cubic AgPdYCa (F-43m, cubic)
functional: r2SCAN
V/N: 22.6 A^3/atom

orthorhombic Al5V2Ge5 (Cmcm, orthorhombic)
functional: r2SCAN
V/N: 16.4 A^3/atom
expt.: volume 16.61 Å³/atom (293 K, diffraction)

tetragonal AuIrMg2 (P4/mmm, tetragonal)
functional: r2SCAN
V/N: 15.9 A^3/atom

SrZnSb2 (P4/nmm)
functional: r2SCAN+rVV10
V/N: 27.4 A^3/atom
expt.: SrZnSb2 (Pnma): volume 28.08 Å³/atom (diffraction)